Simulation summary

- Sc2VAsO8 (space group I-4), uniaxial strain ε = -1% along [001]: MACE-MPA-0 (machine-learned potential) cell volume per atom 11 Å³ per atom
- CsNaZnS2 (space group C2/c), -3% uniaxial strain along [100]: DFT-HSE06 calculated lowest direct bandgap 3.532 eV, harmonic mean of the directional hole effective masses 0.865 m_0, elastic strain energy 1.318 meV atom⁻¹, uniaxial stress (+ tensile, − compressive) -0.477 GPa
- Pt2Ni3B2 (space group C2/m): MACE-MPA-0 (machine-learned potential) formation energy per atom -0.2 eV per atom
- C14H4Se12 (space group P-1): HSE06+D3(BJ) calculated band-gap energy 1.7 eV
- V2Mo5 (space group C2/m): DFT-PBEsol Debye temperature (elastic) 465.9 K
- Ca4BiSe2Cl (space group I4/mmm): DFT-PBEsol (remark: doubtful) average electronic part of the relative permittivity 7.118, n_avg (long-wavelength limit, mean over directions) 2.668
- GeSi4C (space group Imm2): PET-OMat-S (machine-learned potential) formation energy per atom 0.2 eV per atom
- B2PAs (space group R3m): DFT-PBEsol harmonic mean of the directional hole effective masses 0.252 m_0
- MoNbCN (space group C2/m): MACE-MPA-0 (machine-learned potential) cell volume per atom 11 Å³ per atom
- Ge2Bi2Te5 (space group Cm), +0.8% (100) biaxial strain: DFT-HSE06 calculated band-gap energy 0.4 eV
- Bi3SbS2Te4 (space group R3m): rev-vdW-DF2 harmonic mean of the directional hole effective masses 0.240 m_0
- cupric fluoride (space group Pa-3): DFT-HSE06 highest spin moment of any atom 0.756 Bohr magnetons [experimental value: CuF2 (P21/c): ordered moment = 0.75 μB (for Cu, at 1.9 K, by neutron diffraction, on a powder)]
- C3H5N3O8 (space group Cmc21), at 2 GPa: r2SCAN+D3(BJ) cell volume per atom 9 Å³ per atom [experimental value: C3H5N3O8 (Cmc21) at ambient pressure: volume = 10.48 Å³/atom (293 K, diffraction)]
- WGaCl6 (space group F-43m): PET-MAD-S 1.6 (machine-learned potential) cell volume per atom 28 Å³ per atom
- V5B6 (space group Cmmm): DFT-PBEsol mean density of states in a window of roughly ±0.4 eV centred on EF 0.372 states/eV per atom
- YCu2GeP (space group I4mm): DFT-r2SCAN cell volume per atom 16 Å³ per atom